Calculated properties

formula, symmetry, system, expt., functional, remark, work function Φ [eV]
gold, -, "(001)-oriented slab, about 12 Å thick, with Ta for the outermost Au", -, DFT (r2SCAN), -, 5.0
PtCuAl4(11-20), R-3m, 8.2 Å film, -, r2SCAN+SOC, -, 4.5
3R-tantalum disulfide, -, "2D sheet, 1 layer", TaS2 (P63/mmc): work function = 5.6 eV, DFT-PBE, -, 6.0
manganese phosphorus trisulfide, C2/m, "2D sheet, 2 layers", "MnPS3 (layered MPS3 structure, C2/m): work function = 5.45 eV (few layers, 13 layers, (001) face, ARPES secondary electron cutoff)", DFT (LDA), not the ground state, 5.5
ordered Ta0.25Nb0.75Ru, -, "(010)-oriented slab, about 12 Å thick (on the ordered crystal's own axes)", -, rev-vdW-DF2, -, 4.6
CoPdNi(11-20), P3m1, 6.5 Å film, -, RPBE, -, 4.1
molybdenum disilicide, -, "(001)-oriented slab, about 8 Å thick, with Ge for the outermost Si", -, DFT (LDA), -, 4.6
Pd3Zn(0001), P63/mmc, 6.8 Å film, -, DFT-PBEsol, -, 5.1